Crystal	Space group	Case	observed	Method	Remark	Result
Al1 Ge1 Ta1	I4mm, #107	-	-	HSE06	-	elastic constant C44 137.3 GPa
As1 Os1 P1	P2/m, #10	-	-	RPA@r2SCAN	-	energy of formation -0.4 eV/atom
Mn1 Ni4 Pt3	P4/mmm, #123	+1% biaxial strain in the (001) plane, other dimensions held	-	LDA	not the ground state	net moment 0.7 μB/atom
Y2HfCu6	P6/mmm	-	-	HSE06	-	calculated band gap 0.0 eV
Ca2Ta3O8	C2/m	-	-	r2SCAN	-	mean distance from the Ca site to its 6 nearest neighbours 2.369 Å
Al1 Rh1	P2₁3, #198	-	-	MS2	-	calculated band gap 0.0 eV
Ag1 La1 O2	R-3m, #166	-	-	r2SCAN+D3(BJ)	-	volume 19 Å³/atom
Cr1 F6 K1	R-3, #148	spins 120° spiral	-	PBEsol	-	net moment 0.0 μB/atom
Au1 Sb2	Fm-3m, #225	-	a = 6.656 Å (diffraction); Au1 Sb2 (aurostibite, pyrite type, Pa-3): density = 9.98 g/cm³ (synthetic material)	PBEsol	-	density 9.421 g/cm³; mean distance to the nearest neighbour 2.932 Å; lattice constant a 6.772 Å; mean distance from the Sb site to its 4 nearest neighbours 2.932 Å
ZrSiO4	Cmmm	-	-	PBEsol	-	calculated smallest direct gap 1.365 eV
As4 Ir1 Rh3 Ti4	P-43m, #215	-	-	PET-OMAD-S+D3(BJ) (machine-learned potential)	-	lowest optical phonon at the zone centre (negative if imaginary) 114.0 cm⁻¹
Ge3Sn4	P-3m1	-	-	r2SCAN	-	energy of formation 0.3 eV/atom
β-CuAlO₂	-	-	CuAlO2 (delafossite 3R, R-3m): hole mass = 0.6 m_e (single crystal, in the basal plane, 300 K, ARPES)	r2SCAN	doubtful	hole mass (harmonic mean over directions) 6.121 m_e
CrWN2	R3m	spins 120° spiral	-	LDA	doubtful: it includes the strain energy of another functional's geometry	energy relative to the parallel start -66.56 meV per Cr atom
Ir6 Nb1 W1	P-6m2, #187	-	-	LDA	doubtful: it includes the strain energy of another functional's geometry	energy of formation -0.5 eV/atom
Ti7Ru	I4/mmm	-	-	PBEsol	-	bulk modulus 133 GPa
Mn4 Ni5	I4/mmm, #139	+3% biaxial strain in the (001) plane, other dimensions held	-	r2SCAN	not the ground state	calculated band gap 0.0 eV
Al8 Co2 Ni2 Ru1 W3	Fmmm, #69	-	-	optB86b-vdW	-	calculated band gap 0.0 eV
Al7 P6 Sb1	Cm, #8	-	-	HSE06	-	calculated band gap 1.2 eV
Cu4 Pb1 S4 Se2 Si1	Cm, #8	-3.6% biaxial strain in the (001) plane	-	r2SCAN	-	lattice constant a 6.407 Å; lattice constant b 11.17 Å; lattice constant c 6.806 Å; density 5.504 g/cm³; mean distance to the nearest neighbour 2.244 Å; shortest distance from S to its first shell of neighbours 2.138 Å
Al2 Ba1 O6 Sn1	R-3, #148	-	-	HLE16	-	mean electron mass 0.59 m_e
CsTaF6	R-3m	-	-	HSE06+BSE	-	median energy of the optical transitions 12.73 eV
Fe5 Ta4 V1	P4/mmm, #123	-	-	MACE-MPA-0 (machine-learned potential)	-	shear modulus (Hill average) 62.43 GPa; Young's modulus (Hill average) 169.0 GPa; elastic constant C11 258.1 GPa; elastic constant C12 157.6 GPa; elastic constant C13 162.7 GPa; elastic constant C33 251.8 GPa
Co6 Fe1 Ga3	P2₁/m, #11	+3% uniaxial strain along [100]	-	MACE-MPA-0 (machine-learned potential)	-	energy relative to the unstrained cell 6.332 meV/atom; uniaxial stress, positive in tension 5.539 GPa